We ran revTPSS on trigonal MgSiN2 in No. 156 and found that its theoretical energy gap is 1.58 eV. As measured, MgSiN2 (wurtzite-type superstructure, orthorhombic, Pna21) has a band gap of 5.6 eV (powder, X-ray absorption and emission spectroscopy).
When trigonal HgPt2Te3 in No. 164 (under biaxial strain of -3% in the (0001) plane) is calculated with r²SCAN, the theoretical energy gap is 0.00 eV.
When monoclinic CsH2SbO4 in No. 4 (under biaxial strain of -1.5% in the (001) plane) is calculated with MACE-MPA-0 (machine-learned potential), the E_strained − E_unstrained is 1.163 meV atom⁻¹ and the half-trace of the in-plane stress tensor (compression negative) is -0.684 GPa.
When rhombohedral LiHNb2O6 in No. 146 (at 3 GPa) is calculated with MACE-MPA-0 (machine-learned potential), the cell volume per atom is 10.1 Å³ per atom.
When monoclinic TaFeCa2O6 in No. 11 is calculated with r²SCAN, the net spin moment is 0.00 μB per atom.
We ran DFT-LDA on In3As2P in P3m1 and found that its theoretical energy gap is 0.00 eV. In the lab, In3As2P (alloy, F-43m) shows a band gap of 0.7 eV (0 K, transmission edge and photoluminescence).
We ran GGA-PBEsol on TiIrNi2Si8 in Cmmm and found that its ρ is 5.670 g/cm^3, its average nearest-neighbour interatomic distance is 2.359 angstrom, its a is 7.102 angstrom, its lattice parameter b is 12.90 angstrom, its unit cell dimension c is 3.721 angstrom and its average Ir-site bond length (8 nearest neighbors) is 2.528 angstrom.
We ran GGA-PBE on AlScO3 perovskite in No. 62 (+2.4% equibiaxial strain in (001), other strain components zero) and found that its average nearest-neighbour interatomic distance is 1.962 angstrom, its smallest first-neighbour distance of aluminum is 1.912 angstrom and its maximum first-shell bond length around aluminum is 1.987 angstrom.